Crystal & Symmetry & Case & experiment & Theory & Remark & Result \\
\hline
kesterite-type Cu$_2$S$_4$SnZn & - & - & a = 5.455, c = 10.88 Å (single crystal, X-ray diffraction) & LAK & - & lattice parameter a 5.510 Å; c 10.991 Å \\
rhombohedral AlO$_3$Pr & - & - & - & r2SCAN & 4f levels left out & calculated energy gap 4.53 eV \\
orthorhombic PtSi & - & - & volume 14.79 Å³/atom (diffraction) & vdW-DF-cx & - & cell volume per atom 15.0 Å³/atom \\
rock-salt LaP & Fm-3m, no. 225 & - & - & B3LYP & - & calculated energy gap 0.79 eV \\
I$_4$STl$_6$ & P4/mnc, no. 128 & - & band gap 2.04 eV (direct) & optB88-vdW & - & calculated minimum direct band gap 1.60 eV \\
fluorite-type H$_2$La & - & - & formation enthalpy -48.3 kcal/mol (298 K) & HSE06 & - & formation energy from the elements -0.73 eV per atom \\
CdI2-type Cl$_2$V & - & - & - & r2SCAN & - & cell volume per atom 22.6 Å³/atom \\
InP & - & - & shear modulus 34 GPa, Young's modulus 86 GPa, Poisson's ratio 0.369 (zincblende, 300 K, stress and strain within {111} plane; derived from measured elastic constants, ultrasonic wave velocity), C11 102.2 GPa (zinc blende, 300 K), C12 56.1 GPa & r2SCAN & - & modulus of elasticity in shear (isotropic) 34.3 GPa; polycrystalline elastic modulus E 88.3 GPa; aggregate Poisson's ratio 0.285; C11 98.1 GPa; C12 53.5 GPa; C13 53.5 GPa \\
monoclinic HfO2 & P21/c & - & formation enthalpy -1144.7 kJ/mol (monoclinic, 298 K) & r2SCAN & - & formation energy from the elements -3.84 eV per atom \\
ottemannite S$_3$Sn$_2$ & - & - & formation enthalpy -263.59 kJ/mol, or -0.54639 eV/atom (298 K) & r2SCAN0 & - & formation energy from the elements -0.48 eV per atom \\
tetragonal Pt$_2$Si & - & - & volume 15.49 Å³/atom (diffraction) & vdW-DF-cx & - & cell volume per atom 15.4 Å³/atom \\
defect chalcopyrite Ga$_2$HgSe$_4$ & - & - & - & LDA & - & formation energy from the elements -0.48 eV per atom \\
monazite-type O$_4$SeSr & - & on the r2SCAN structure & - & DD-RSH-CAM with spin-orbit coupling & - & calculated minimum direct band gap 8.68 eV \\
MnGa4 & Im-3m & - & - & HSE06+D3 & in its own antiferromagnetic order & net magnetization 0.00 μB/atom \\
PbTaSe2 & P-6m2 & - & volume 23.96 Å³/atom (diffraction) & MS2 & - & cell volume per atom 23.9 Å³/atom \\
wolframite-type FeO$_4$W & - & on the r2SCAN+U structure & - & r2SCAN0 & - & calculated minimum direct band gap 3.21 eV \\
Na$_2$O$_{12}$Se$_4$Zn$_3$ & C2/c, no. 15 & - & volume 14.16 Å³/atom (293 K, diffraction) & LAK & - & cell volume per atom 14.4 Å³/atom \\
Ru & - & - & bulk modulus 320.8 GPa (298 K, isothermal) & OFR2 & - & B$_0$ 344 GPa \\
In$_3$Pd$_2$ & P-3m1, no. 164 & - & a = 4.52, c = 5.49 Å (D5_13) & HSE06 & - & lattice parameter a 4.580 Å; c 5.532 Å \\
PbCl2-type ThS2 & Pnma & - & - & HSE06, corrected for spin-orbit coupling & - & calculated energy gap 1.67 eV \\
In$_6$S$_7$ & P2$_1$/m, no. 11 & - & a = 9.088 Å (on the paper's own axes) & PBE0 & - & lattice parameter a 9.164 Å; lattice constant b 3.905 Å; c 17.453 Å; β 102.12 degrees \\
rock-salt CrN & Fm-3m & - & - & r2SCAN+rVV10 & in its own antiferromagnetic order & net magnetization 0.00 μB/atom \\
inverse spinel Fe$_2$NiO$_4$ & Imma, no. 74 & - & - & r2SCAN+rVV10 & with HSE06's ε∞ & highest zone-center phonon frequency with LO-TO splitting 712 cm⁻¹ \\
GaLiS$_2$ & Pna2$_1$, no. 33 & - & volume 19.90 Å³/atom (diffraction) & r2SCAN & - & cell volume per atom 20.1 Å³/atom \\
B$_{12}$Zr & Fm-3m, no. 225 & - & bulk modulus 234 GPa (from elastic constants measured at low temperature) & HSE06+D3 & - & B$_0$ 255 GPa \\
perovskite EuO$_3$Ti & Pm-3m, no. 221 & - & volume 11.91 Å³/atom (diffraction) & HSE06 & - & cell volume per atom 11.8 Å³/atom \\
B1 HNa & - & - & - & LDA & - & calculated minimum direct band gap 4.51 eV \\
Heusler MnPd$_2$Sn & - & - & saturation moment per atom 1.05 μB & B3LYP & - & net magnetization 1.16 μB/atom \\
ClTl & Pm-3m, no. 221 & - & volume 29.68 Å³/atom (diffraction) & vdW-DF-cx & - & cell volume per atom 27.1 Å³/atom \\
A15 Mo$_3$Si & - & - & Young's modulus 295 GPa (A15), C11 505 GPa (single crystal, nanoindentation) & revTPSS & - & modulus of elasticity in shear (isotropic) 144 GPa; polycrystalline elastic modulus E 367 GPa; aggregate Poisson's ratio 0.273; C11 514 GPa; C12 148 GPa; C13 148 GPa \\
K2NiF4-type Ba$_2$S$_4$Zr & - & on the r2SCAN+rVV10 structure & - & CAM-B3LYP & - & calculated minimum direct band gap 4.17 eV \\
YAB (Al$_3$B$_4$O$_{12}$Y) & - & - & optical gap 7.29 eV (vacuum-ultraviolet transmission cutoff) & PBE+D3 & - & calculated energy gap 5.46 eV \\